DFT results

fcc rhodium metal by optB86b-vdW → volume 14 Å³ per atom [measured: volume = 13.75 Å³/atom (diffraction)]
face-centered cubic aluminum by PBEsol → volume 16 Å³ per atom [measured: volume = 16.41 Å³/atom (diffraction)]
K2TiF6 (potassium fluorotitanate) (#164) by PBE → volume 16 Å³ per atom [measured: volume = 14.63 Å³/atom (diffraction)]
Ba2TiNbO6 (#225) by PBEsol → volume 13 Å³ per atom
SnSiO4 (#20) by LDA → volume 14 Å³ per atom
Hf3WO8 (#115) by PET-OMat-S (machine-learned potential) → volume 11 Å³ per atom
Ta2NbN3 (Amm2) by PBEsol → volume 11 Å³ per atom
ZrScAg3Hg3 (#6) by PBEsol → volume 19 Å³ per atom
Cd12S9TeSe2 (#157) by r2SCAN → volume 27 Å³ per atom
Cd4Hg4Te7Se (#156) by PBEsol → volume 34 Å³ per atom
LiCuSn2 (P-3m1) by MACE-MPA-0 (machine-learned potential) → volume 21 Å³ per atom
In2O3 (Pbcn) by SevenNet-0 (machine-learned potential) → volume 13 Å³ per atom [measured: In2O3 (R-3c): volume = 12.61 Å³/atom (diffraction)]